Computed values

compound  symmetry  system  experiment  method  remark  result
PbMnF6  Fm-3m  -  -  r2SCAN+U  -  formation energy -2.5 eV/atom
trigonal Co₃Al₂Si  P3̄m1, no. 164  -  -  r2SCAN  -  maximum on-site magnetic moment 0.66 μB; μ_0M_s 0.26 T; spin polarization ratio at the Fermi energy (absolute value) 55 %; min(E_non-FM) − EFM 9 meV per magnetic atom
hexagonal ThNiSn  P6₃mc, no. 186  -  ThNiSn (F-43m): volume = 23.35 Å³/atom (diffraction)  r2SCAN  -  average volume per atom 23 Å³/atom
Eu2SiN3  Cmce  -  -  r2SCAN+rVV10  the magnetic order is undecided  maximum on-site magnetic moment 6.45 μB; μ_0M_s 1.83 T; spin polarization ratio at the Fermi energy (absolute value) 100 %
tetragonal NaLuTiO₄  P4/nmm, no. 129  -  -  HSE06  -  computed smallest valence-to-conduction band separation at the same k-point 4.03 eV; ρ 6.06 g/cm3; energy relative to competing phases 65 meV/atom
tetragonal Ba₂HgCdO₄  P4/mmm, no. 123  -  -  r2SCAN  -  net magnetic moment μ 0.0 μ_B/atom
tetragonal PdSn₂  I4/mcm, no. 140  -  -  r2SCAN  -  net magnetic moment μ 0.0 μ_B/atom
tetragonal KVFeAs₂  I4̄m2, no. 119  -  -  r2SCAN  -  ρ 4.44 g/cm3; atomisation energy per atom 3.70 eV/atom; total DOS at the Fermi energy 0.32 per eV per atom
trigonal Th₂CH₃  P3̄m1, no. 164  -  -  r2SCAN  -  formation energy -0.6 eV/atom
RbHgCl3  P63/mmc  -  -  r2SCAN+rVV10  -  ρ 4.54 g/cm3; atomisation energy per atom 2.52 eV/atom
tetragonal VRhAs  P4/nmm, no. 129  -  -  r2SCAN  -  maximum on-site magnetic moment 1.52 μB; μ_0M_s 0.00 T; spin polarization ratio at the Fermi energy (absolute value) 0.0 %; min(E_non-FM) − EFM -73 meV per magnetic atom
hexagonal LaCo₃Ni₂  P6/mmm, no. 191  double counting: fixed, kelvin: 600  -  PBEsol+DMFT at 600 K with a fixed double counting, paramagnetic  -  charge gap of the paramagnetic DMFT solution 0.0 eV; m*/m_band (DMFT) 2.3; DMFT Sommerfeld coefficient per mole of formula units 98.8 mJ/(mol K²); largest long-time local moment (z component, paramagnetic DMFT) 0.8 μB; maximum root-mean-square z component of the instantaneous local moment in DMFT 1.62 μB
hexagonal Ta₃Fe₂Si₃C  P6₃/mcm, no. 193  non-spin-polarized  -  PBE  -  ρ 10.77 g/cm3; atomisation energy per atom 6.66 eV/atom; total DOS at the Fermi energy 0.94 per eV per atom
chalcopyrite lithium gallium ditelluride  I4̄2d, no. 122  -  -  r2SCAN+rVV10  -  average volume per atom 29 Å³/atom
vacancy-ordered double perovskite Rb2PtCl6  Fm-3m  -  density = 3.94 g/cm³ (cubic, 291 K)  r2SCAN  -  ρ 3.85 g/cm3; energy relative to competing phases -178 meV/atom; atomisation energy per atom 3.15 eV/atom
orthorhombic CsPbBr₃ (caesium lead bromide)  Cmcm, no. 63  -  CsPbBr3 (Pnma): volume = 39.83 Å³/atom (diffraction)  HSEsol  -  average volume per atom 41 Å³/atom
Hf8Rh5B6  Pm-3m  -  -  r2SCAN  -  ρ 11.90 g/cm3; energy relative to competing phases 774 meV/atom; atomisation energy per atom 6.30 eV/atom; total DOS at the Fermi energy 0.92 per eV per atom
Sr4AuN2Cl  P2/m  -  -  r2SCAN  -  ρ 5.34 g/cm3; energy relative to competing phases 19 meV/atom; atomisation energy per atom 3.88 eV/atom
orthorhombic La₂PtSi₂  Cmcm, no. 63  -  -  the RPA on formation and cohesion (on PBEsol's orbitals)  -  formation energy E_f at the RPA level -0.93 eV/atom
tetragonal YB₂Se  I4/mmm, no. 139  -  -  PBE  -  average volume per atom 16 Å³/atom
orthorhombic Cr₃O₈  Pnnm, no. 58  -  -  r2SCAN  -  formation energy -1.8 eV/atom
monoclinic Ag₂HgS₂  C2/m, no. 12  -  -  an optimally tuned hybrid (PBE-based, with a spin-orbit correction)  -  computed difference between the minimum direct gap and the fundamental gap with the optimally tuned hybrid functional 0.46 eV
rhombohedral LiSr₂Rh₃  R3̄m, no. 166  -  -  PBEsol  -  formation energy -0.2 eV/atom
tetragonal TiV₂Ge₃Sb₃  P4/nmm, no. 129  -  -  r2SCAN  -  formation energy -0.3 eV/atom
Rb2YInF6  C2/c  -  -  r2SCAN  -  ρ 3.91 g/cm3; atomisation energy per atom 4.62 eV/atom
monoclinic LiVBeH₅  C2/c, no. 15  -  -  r2SCAN  -  net magnetic moment μ 0.0 μ_B/atom
hexagonal Co₆PdPt  P6̄m2, no. 187  -  -  r2SCAN  -  maximum on-site magnetic moment 2.05 μB; μ_0M_s 1.46 T; spin polarization ratio at the Fermi energy (absolute value) 38 %; min(E_non-FM) − EFM 97 meV per magnetic atom
RbGeCl3  R3c  -  -  a fit to the RPA's screening (on r2SCAN's bands)  -  screening parameter 1.16 Å⁻¹
monoclinic Ca(OH)₂·H₂O  C2/m, no. 12  -  -  r2SCAN+rVV10  -  ρ 2.04 g/cm3; energy relative to competing phases 17 meV/atom; atomisation energy per atom 4.18 eV/atom
orthorhombic LiTiRuO₄  Imm2, no. 44  -  -  HSE06  -  computed band gap 1.8 eV
Ba2LaTaO6  C2/m  -  -  PBE  -  formation energy -3.1 eV/atom
trigonal LiBe₂(BO₃)F₂  P321, no. 150  -  -  r2SCAN  -  net magnetic moment μ 0.0 μ_B/atom